{"compound": "InGaAsSb", "space_group": "Pmm2", "method": "PET-OMat-S (machine-learned potential)", "bulk modulus [GPa]": 45}
{"compound": "Zr₃NbC₄", "space_group": "R-3m", "system": "uniaxial [1-100] strain of +2.4%", "method": "GGA-PBE", "density of states within about 0.2 eV of the Fermi level [states/eV per atom]": 0.274, "energy relative to the unstrained cell [meV/atom]": 8.807, "uniaxial stress, positive in tension [GPa]": 9.447}
{"compound": "Ni₂H", "space_group": "R-3m", "method": "GGA-PBE", "volume [Å³/atom]": 8}
{"compound": "orthorhombic Ag₂SO₄", "system": "-1% biaxial strain parallel to (100)", "method": "HSE06@PBE", "computed band gap [eV]": 3.0, "experiment": "unstrained Ag2SO4 (orthorhombic, Fddd): band gap = 3.86 eV (powder, 300 K, UV-vis-NIR diffuse reflectance)"}
{"compound": "ordered Mg₀.₂Zn₀.₈O", "space_group": "I-4m2", "method": "HSEsol", "computed band gap [eV]": 2.7, "experiment": "Mg0.2Zn0.8O (wurtzite, P63mc): band gap = 3.58 eV (film, 300 K, UV-Vis transmittance and reflectance)"}
{"compound": "Cu6GaSn", "space_group": "Pmm2", "system": "+1.6% biaxial strain in the (001) plane", "method": "GGA-PBEsol", "remark": "doubtful: the k-mesh, or the interpolation on it, may be too coarse", "density of states within about 0.2 eV of the Fermi level [states/eV per atom]": 0.299}
{"compound": "MnFeNi₂", "space_group": "C2/m", "system": "uniaxial [100] strain of -1%", "method": "GGA-PBE", "remark": "not the ground state", "volume [Å³/atom]": 11}
{"compound": "ZrS₂", "system": "freestanding sheet, uniaxial strain of +1% parallel to the shortest primitive vector", "method": "DFT-LDA", "ionization energy [eV]": 6.5}
{"compound": "ordered WS₁.₂₅Se₀.₇₅", "space_group": "Cm", "system": "Cm atomic arrangement with 35% mixed pairs", "method": "HSE06@PBE", "computed band gap [eV]": 1.3}
{"compound": "Al2Se2ClBr", "space_group": "Pmm2", "method": "PBE+D3(BJ)", "static permittivity": 14}
{"compound": "Sb₂Se₃", "space_group": "Pnma", "method": "HSE06@PBE", "computed band gap [eV]": 1.2, "experiment": "band gap = 1.2 eV (300 K)"}
{"compound": "BiSbS₃", "space_group": "R3m", "system": "under an applied pressure of 8 GPa", "method": "GGA-PBEsol", "lattice constant a [Å]": 3.710, "lattice constant c [Å]": 25.41, "density [g/cm³]": 7.020, "mean distance to the nearest neighbour [Å]": 2.609, "mean distance from the S site to its 6 nearest neighbours [Å]": 2.611}
{"compound": "BaVSe₃", "space_group": "P6₃/mmc", "system": "spin polarization neglected", "method": "DFT-LDA", "volume [Å³/atom]": 23, "experiment": "BaVSe3 (P63/mmc): volume = 24.87 Å³/atom (diffraction)"}
{"compound": "Li6PBi", "space_group": "P-6m2", "system": "-1.5% biaxial strain in the (0001) plane", "method": "PET-OMAD-S (machine-learned potential)", "volume [Å³/atom]": 17}
{"compound": "PbSi₇C₈", "space_group": "P3m1", "method": "SevenNet-l3i5 (machine-learned potential)", "shear modulus (Hill average) [GPa]": 106.5, "Young's modulus (Hill average) [GPa]": 271.0, "elastic constant C11 [GPa]": 361.6, "elastic constant C12 [GPa]": 140.9, "elastic constant C13 [GPa]": 99.43, "elastic constant C33 [GPa]": 378.2}
{"compound": "AsNbSe4", "space_group": "Cmmm", "system": "on the lattice of SbNbSe4", "method": "GGA-PBE", "mean distance to the nearest neighbour [Å]": 2.650, "mean distance from the As site to its 6 nearest neighbours [Å]": 2.777}